First-principles data

According to PBEsol, CuAuIn2 in P4/mmm (at 10 GPa) has a mean atomic volume of 16.9 Å3/atom.

According to BLYP, HfPdCuSn in F-43m has a mean atomic volume of 18.4 Å3/atom.

According to r2SCAN, tetragonal LaZnGa in No. 129 has a mean atomic volume of 23.7 Å3/atom.

According to r2SCAN, tetragonal K2HgSnSe4 in No. 121 (under 2 GPa pressure) has a mean atomic volume of 27.0 Å3/atom. Experiment gives K2HgSnSe4 (I-42m) at ambient pressure a volume of 28.27 Å³/atom (diffraction).